DFT results

When rock-salt ZrN [Fm-3m] is calculated with PBE, the density of states N(E) averaged over approximately EF ± 0.2 eV is 0.330 states/eV per atom and the avg. Fermi velocity vF is 10.23 10⁵ m/s. We ran r²SCAN on orthorhombic nickel germanide and found that its density of states N(E) averaged over approximately EF ± 0.2 eV is 0.254 states/eV per atom. When AlB2-type TaB2 [P6/mmm] (+1.5% biaxial strain in the (0001) plane) is calculated with LDA, the density of states N(E) averaged over approximately EF ± 0.2 eV is 0.300 states/eV per atom, the avg. Fermi velocity vF is 9.264 10⁵ m/s, the elastic strain energy is 7.214 meV per atom and the mean in-plane stress (negative in compression) is 8.839 GPa. When WMo3Ir2Pt2 [Pmm2, No. 25] (uniaxially strained by +3.6% along [010]) is calculated with PBEsol, the density of states N(E) averaged over approximately EF ± 0.2 eV is 0.579 states/eV per atom, the elastic strain energy is 26.18 meV per atom and the axial stress under uniaxial loading (tensile positive) is 14.79 GPa. As measured, Ni3Al (cubic Cu3Au type (L1_2), Pm-3m) at ambient pressure has an ordered moment of 0.075 μB (for Ni, magnetisation). We ran r²SCAN on L12 trinickel aluminide (at p = 8 GPa) and found that its density of states N(E) averaged over approximately EF ± 0.2 eV is 0.561 states/eV per atom, its avg. Fermi velocity vF is 3.274 10⁵ m/s, its spin polarisation of the electronic states near the Fermi level is -62.11 % and its max. atomic spin moment ms is 0.319 Bohr magnetons. In experiments on unstrained CrN (phase not stated), the ordered moment is 2.4 μB (for Cr, 77 K). When chromium mononitride [P6_3/mmc, No. 194] (lattice fixed to that of WN) is calculated with AM05, the density of states N(E) averaged over approximately EF ± 0.2 eV is 1.001 states/eV per atom, the avg. Fermi velocity vF is 2.857 10⁵ m/s, the spin polarisation of the electronic states near the Fermi level is 12.96 % and the max. atomic spin moment ms is 0.369 Bohr magnetons. We ran PBE on NiCu [P-6m2, No. 187] (remark: doubtful: the k-mesh, or the interpolation on it, may be too coarse) and found that its density of states N(E) averaged over approximately EF ± 0.2 eV is 0.824 states/eV per atom and its avg. Fermi velocity vF is 3.498 10⁵ m/s. When TaNbN2 [Pmm2] (at 6 GPa) is calculated with SCAN, the density of states N(E) averaged over approximately EF ± 0.2 eV is 0.048 states/eV per atom.